DFT results

According to GW (G0W0 from PBEsol), Sn2ZnMgO6 (R3, No. 146) has a calculated energy band gap of 4.07 eV.
At the revTPSS level, ZnMgO2 (R3m, No. 160) ((0001)-plane biaxial strain: +1.6%) shows a calculated energy band gap of 1.40 eV. Measurements on Mg0.5Zn0.5O (alloy) find a band gap of 4.5 eV (film).
At the PBE level, Hf3SrBa2O9 (P4/mmm, No. 123) shows a calculated energy band gap of 3.65 eV.
At the PBE level, Ga4BAs2Sb3 (R3m, No. 160) shows a calculated energy band gap of 0.00 eV.
According to HSE06@PBE, TaLaBa2O6 (R-3, No. 148) (-2.25% [0001] uniaxial strain) has a calculated energy band gap of 5.23 eV.
According to PBE, Ta3HfC4 (Pm-3m, No. 221) ((111)-plane biaxial strain: +3%) has a calculated energy band gap of 0.00 eV.
According to GW (G0W0 from PBE), tetragonal tungsten trioxide (P4/nmm, No. 129) has a calculated energy band gap of 1.12 eV. In the lab, WO3 (phase not stated) shows a band gap of 2.7 eV (indirect, approximate).
At the PBE+D3 level, Cu2O (R-3m) shows a calculated energy band gap of 1.10 eV. When Cu2O (phase not stated) is measured, the band gap is 2.17 eV (liquid-helium temperature where available).
At the HSE06 level, tetragonal calcium peroxide (I4/mmm, No. 139) shows a calculated energy band gap of 4.98 eV.
At the HSE06 level, ZrSiS (P4/nmm) (+1.6% uniaxial strain along [100], other dimensions held) shows a calculated energy band gap of 0.00 eV. Experiment gives unstrained ZrSiS (tetragonal layered, P4/nmm) a band gap of 0 eV (metallic, no gap).
According to PBE+D3(BJ), CuNa3I4 (R-3m, No. 166) has a calculated energy band gap of 2.11 eV.
According to vdW-DF-cx, TiCoNiAl (P4mm) has a calculated energy band gap of 0.00 eV.